formula	symmetry	case	functional	remark	result	lab value
ordered GeS₁.₅Se₀.₅	P3m1, #156	-	PBE+D3(BJ)	-	theoretical density 4.439 g/cc; average nearest-neighbor distance 2.446 Å; lattice parameter a 3.456 Å; mean distance between the germanium site and the 6 closest atoms 2.455 Å	-
CaMgSi	P4/nmm, #129	with the lattice vectors of BaMgSi	PET-OMAD-S (machine-learned potential)	-	shear modulus (VRH average) 20.66 GPa; polycrystalline Young's modulus (Hill) 45.65 GPa; C11 59.81 GPa; C12 -2.95 GPa; C13 8.03 GPa; C33 31.12 GPa	-
Mo4IrPt3	Pmm2	-1.5% biaxial strain in the (001) plane	DFT-LDA	-	first-shell Mo bond distance (max.) 2.821 Å; relative change in the (001) interplanar spacing 1.066 %	-
Mg₃GeO₄	Cm, #8	under 3 GPa pressure	HSE06@PBE	-	calculated Eg 3.11 eV	-
Cs₆Cr₂O₅	Cm, #8	+1% uniaxial strain parallel to [100]	GGA-PBE	-	lattice parameter a 7.784 Å; b-axis length 12.26 Å; cell length c 7.561 Å; theoretical density 4.601 g/cc; average nearest-neighbor distance 2.395 Å; minimum distance from Cr to its nearest neighbors 1.786 Å	-
rock-salt PbTe	Fm-3m	-1.2% uniaxial strain along [001]	CHGNet 0.3.0 (machine-learned potential)	-	average volume per atom 35.5 A^3/atom	unstrained PbTe (Fm-3m): volume 33.73 Å³/atom (diffraction)
La2MoN2O2	P-6m2	at 10 GPa	LAK	-	electronic density of states near the Fermi level (within about 0.2 eV) 0.122 states/eV per atom; largest atomic spin magnetic moment 1.223 Bohr magnetons	-
zinc-blende AlP	-	-1% (110) biaxial strain	DFT-LDA	-	average volume per atom 19.8 A^3/atom	-
Mg3SbBi	P3m1	-	r²SCAN	-	average volume per atom 27.0 A^3/atom	-
Li₂TaNbO₆	R3, #146	+3% uniaxial strain parallel to [1-100]	GGA-PBEsol	-	hole effective mass mh* harmonically averaged over directions 1.978 m_0; elastic strain energy 4.868 meV atom⁻¹; longitudinal stress in uniaxial tension (+) or compression (−) 5.219 GPa	-
CuO	P4₂/mmc, #131	shear strain of +3% between the [110] and [001] directions	GGA-PBEsol	without LO-TO splitting	highest optical phonon frequency at Γ 554 cm-1	unstrained CuO (monoclinic tenorite, C2/c): highest zone-centre phonon 633.5 cm⁻¹ (powder, in situ Raman)
AuInI₄	C2/m, #12	-	BLYP+D3	-	formation energy -0.66 eV atom⁻¹	-
In2AlP3	I-4m2	-	GFN1-xTB (tight binding)	-	average volume per atom 24.6 A^3/atom	-
SnCSi₆	R3m, #160	+0.5% (0001) biaxial strain	GFN1-xTB (tight binding)	-	electronic density of states near the Fermi level (within about 0.2 eV) 0.260 states/eV per atom; elastic strain energy 0.441 meV atom⁻¹; mean in-plane normal stress in the tension-positive convention 0.763 GPa	-
alpha-Sn	Fd-3m, #227	-	GGA-PBEsol	-	average volume per atom 34.7 A^3/atom	volume 34.19 Å³/atom (diffraction)
NbMoIr₆	P-6m2, #187	under 2.5 GPa pressure	GGA-PBE	-	electronic density of states near the Fermi level (within about 0.2 eV) 0.462 states/eV per atom	-
ordered Ge₀.₅Si₀.₅O₂	Pmn2₁, #31	+1.6% (001) biaxial strain	GGA-PBEsol	-	hole effective mass mh* harmonically averaged over directions 1.333 m_0; elastic strain energy 6.458 meV atom⁻¹; mean in-plane normal stress in the tension-positive convention 7.551 GPa	-
AuCuSn₈	C222, #21	-	SevenNet-0 (machine-learned potential)	-	shear modulus (VRH average) 7.50 GPa; polycrystalline Young's modulus (Hill) 21.40 GPa	-
TiTaSi₂	R-3m, #166	-	GGA-PBE	-	bulk modulus K 135 GPa	-
Ge₂As₂Te₅	P-3m1, #164	-0.8% (0001) biaxial strain	DFT-LDA	doubtful: the gap is so narrow that the bands may be inverted	CBM effective mass 0.05 m_0	-
SnWO₅	Pmc2₁, #26	-	PET-OMat-S (machine-learned potential)	doubtful	average volume per atom 13.8 A^3/atom	-
ordered MoSe₁.₅Te₀.₅	P3m1, #156	-2.4% (0001) biaxial strain	PBE+D3(BJ)	-	elastic strain energy 16.44 meV atom⁻¹; mean in-plane normal stress in the tension-positive convention -5.377 GPa	-
Sc6CdB2Sb	P4/mmm	-	PET-OMAD-S (machine-learned potential)	-	lowest zone-center optical phonon frequency (negative if imaginary) 76.50 cm-1	-
CeScSi-type GdTiGe	-	-2% (001) biaxial strain	GGA-PBEsol	-	electronic density of states near the Fermi level (within about 0.2 eV) 0.987 states/eV per atom; spin polarisation of the electronic states near the Fermi level -12.77 %; largest atomic spin magnetic moment 7.029 Bohr magnetons; elastic strain energy 9.244 meV atom⁻¹; mean in-plane normal stress in the tension-positive convention -3.344 GPa	-
HfPtS₂Te₂	Pm, #6	-	rev-vdW-DF2	-	lattice parameter a 6.189 Å; b-axis length 3.761 Å; cell length c 6.193 Å; theoretical density 7.983 g/cc; average nearest-neighbor distance 2.552 Å; lattice parameter β (conventional cell) 90.62 °	-
zinc-blende SiC	-	(111) plane strained biaxially by +2%, remaining dimensions unchanged	GW (G₀W₀@PBE)	-	calculated smallest valence-to-conduction band gap at the same k-point 5.368 eV	unstrained SiC (3C, F-43m): smallest direct gap 6.0 eV (298 K)
L12 PtNi3	Pm-3m	at 8 GPa	GGA-PBE	-	electronic density of states near the Fermi level (within about 0.2 eV) 1.542 states/eV per atom; spin polarisation of the electronic states near the Fermi level -66.57 %; largest atomic spin magnetic moment 0.708 Bohr magnetons	-
Cd₄Zn₄Te₇Se	P3m1, #156	-	PET-OMat-S (machine-learned potential)	-	C44 14.86 GPa	-
B2 RhAl	Pm-3m	at 3 GPa	rSCAN	without LO-TO splitting	highest optical phonon frequency at Γ 286 cm-1	-
Fe₃PtB₂	Fmm2, #42	with the lattice vectors of Fe₃NiB₂	GGA-PBE	-	electronic density of states near the Fermi level (within about 0.2 eV) 0.575 states/eV per atom; spin polarisation of the electronic states near the Fermi level -16.53 %; largest atomic spin magnetic moment 1.989 Bohr magnetons	-
Ti4CN3	C2/m	+2% biaxial strain in the (010) plane	GFN1-xTB (tight binding)	-	elastic strain energy 10.02 meV atom⁻¹; mean in-plane normal stress in the tension-positive convention 8.081 GPa	-
CdZnTe2	P3m1	-0.8% biaxial strain in the (0001) plane	bond-order (force field)	-	elastic strain energy 0.301 meV atom⁻¹; mean in-plane normal stress in the tension-positive convention -0.411 GPa	-